We ran rev-vdW-DF2 on a P substitutional on Se (P_Se) (next to 3 Ta) in TaWSe₄ (space group P6̄m2, No. 187) (1 in 16) and found that its a is 3.371 Å, its c lattice constant is 12.97 Å, its average distance from the dopant site to its 3 nearest neighbors is 2.440 Å and its volume change per atom is -0.515 %. We ran PBE on the (112̄0) Ni₂Cu₅ surface (space group R3̄m, No. 166) (5.1 Å film) and found that its average DOS within approximately ±0.2 eV of the Fermi level is 0.850 states/eV per atom, its spin polarization ratio near the Fermi energy is -46.71 % and its maximum local spin moment is 0.505 μ_B. We ran PBE on In₃Sb₂P (space group I4̄m2, No. 119) and found that its calculated density is 5.189 g cm⁻³, its ⟨dNN⟩ is 2.751 Å, its a is 4.562 Å, its c lattice constant is 19.03 Å, its mean separation ⟨d⟩ between antimony and its 4 closest neighbors is 2.841 Å and its mean separation ⟨d⟩ between phosphorus and its 4 closest neighbors is 2.662 Å. When the (010) GST surface (space group Cm, No. 8) (9.0 Å film) is calculated with PBEsol, the work function Φ is 4.7 eV. When Ge2Sb2Te5 (metastable rock salt, Fm-3m) is measured, the work function is 5.1 eV (film, (111) face, laser photoemission). We ran LDA on ordered Sc₀.₅In₀.₅N (space group Pmmn, No. 59) and found that its computed minimum vertical band gap is 1.875 eV. When a neutral C-on-N antisite (C_N) in TiW₂CN₂ (space group P6̄m2, No. 187) (24-atom cell, from the pure elements) is calculated with PBE (remark: doubtful: it includes the strain energy of another functional's geometry), the ΔEf is 1.4 eV. When Sr substituting for Ba in cubic BaSnO3 (space group Pm-3m) (1 in 8) is calculated with PBE, the substitution energy is 0.1 eV. We ran PW91 on the (001) surface of MnWO4 (space group P2/c) (10.0 Å film) and found that its VBM depth below vacuum is 5.3 eV.